Task: estimate the r2SCAN result for AlB2N3 (I-4m2) (ε_biax = -0.5% in the (001) plane).
Answer: lowest zone-center optical phonon frequency (negative if imaginary) 346.4 cm-1, orientation-averaged phonon thermal conductivity at room temperature 193.6 W/(m·K), phonon thermal conductivity perpendicular to the c-axis at room temperature 223.6 W/(m·K) and κl,avg (300 K, no isotope scattering) 208.4 W/(m·K)

Task: estimate the PET-MAD-S 1.6 (machine-learned potential) result for LISe (P-4m2).
Answer: elastic tensor component C44 20.22 GPa, Poisson's ratio (Hill) 0.300, aggregate compressional wave velocity VP 3.603 km s⁻¹, aggregate shear-wave velocity VS 1.926 km s⁻¹ and Debye temperature ΘD from the average sound velocity 216.0 K
As measured, LiInSe2 (Pna21) has a Debye temperature of 265 K (calorimetric, adiabatic microcalorimetry from 2 K).

Q: What does r2SCAN give for Ti2NbCu6 (P6/mmm)?
A: The formation energy per atom is -0.09 eV atom⁻¹.

Q: What does MS-PBEl give for TaVPt6 (Cmmm)?
A: The electronic DOS in a window of about ±0.2 eV centered on the Fermi energy is 0.583 states/eV per atom, the spin polarisation in the vicinity of the Fermi level is 23.85 % and the highest spin magnetic moment among all atomic sites is 1.299 μ_B.

Task: estimate the r2SCAN result for K2NaH2F (Cm).
Answer: mean bond length at the K site for 6-fold coordination 2.685 Å and mean bond length at the Na site for 6-fold coordination 2.567 Å

Task: estimate the r2SCAN result for Zn6HgS6Se (R3m) (remark: without LO-TO splitting).
Answer: highest Γ-point phonon frequency 338 cm-1

Task: estimate the r2SCAN result for Nb2B3 (Imm2).
Answer: bulk resistivity at room temperature 40.8 μΩ cm

Q: What does HSE06 give for cinnabar mercuric telluride (ε_biax = +1% in the (11-20) plane)?
A: The a-axis length is 4.742 Å, the lattice parameter c is 10.43 Å, the density is 8.076 g/cm³, the mean nearest-neighbour (NN) spacing is 2.692 Å, the minimum first-shell distance around Hg is 2.691 Å and the first-shell Hg bond distance (max.) is 2.692 Å.
As measured, unstrained HgTe (zincblende, F-43m) has a density of 8.12 g/cm³ (calculated from unit cell).